[optB86b-vdW] reedmergnerite (NaSi3BO8): lattice constant a = 6.850 Å, lattice constant b = 7.208 Å, lattice constant c = 7.467 Å, cell angle α = 115.64 degrees, cell angle β = 100.72 degrees, cell angle γ = 106.78 degrees [experimental value: a = 7.839, b = 12.373, c = 6.807 Å (triclinic feldspar, B ordered in T1o, single crystal, 300 K, C-1 setting, single-crystal X-ray diffraction, on the paper's own axes)]
[r2SCAN] tetraindium tritelluride in Pnnm: lattice constant a = 12.965 Å, lattice constant b = 16.082 Å, lattice constant c = 4.455 Å [experimental value: a = 12.756, b = 15.63, c = 4.441 Å (diffraction, on the paper's own axes)]
[r2SCANh] perovskite samarium chromite: lattice constant a = 5.517 Å, lattice constant b = 7.627 Å, lattice constant c = 5.338 Å [experimental value: a = 5.501, b = 7.645, c = 5.368 Å (polycrystal, 295 K, powder X-ray diffraction, on the paper's own axes)]
[PBEsol] AlSc2 in P63/mmc: lattice constant a = 4.850 Å, lattice constant c = 6.086 Å [experimental value: a = 4.888, c = 6.166 Å (Ni2In type, powder, X-ray diffraction)]
[OFR2] magnesium silicide in Fm-3m: lattice constant a = 6.301 Å [experimental value: a = 6.34 Å (300 K)]
[revPBE] Tl3VS4 in I-43m: lattice constant a = 7.844 Å [experimental value: a = 7.504 Å (diffraction)]
[PBE+D3] Pd in Fm-3m: lattice constant a = 3.890 Å [experimental value: a = 3.89 Å (fcc, 298 K)]
[HSE06] wurtzite cadmium sulfide: lattice constant a = 4.171 Å, lattice constant c = 6.774 Å [experimental value: a = 4.137 Å (hexagonal)]